ε-InSe, -3% strain applied along the [0001] axis / M06-HF / calculated Eg^dir 5.634 eV [experimental value: unstrained InSe (P-6m2): band gap = 1.31 eV (4 K, near-band-edge photoluminescence peak)]
Ir2CoAl3 (P-3m1, no. 164) / PBEsol / ρ(300 K) 4.6 μΩ·cm
LiLaScCd (F-43m, no. 216) / PBEsol (remark: without LO-TO splitting) / maximum zone-center phonon frequency (no LO-TO splitting) 281 cm⁻¹
In8Bi3P5 (I-4m2, no. 119) / r2SCAN (remark: doubtful; metallic, and in good metals electrons carry most of the heat; the lattice part leaves out scattering by electrons, so may be too high) / mean κ_lat (T = 300 K) 5.069 W/m·K / κl,avg (300 K, no isotope scattering) 5.075 W/m·K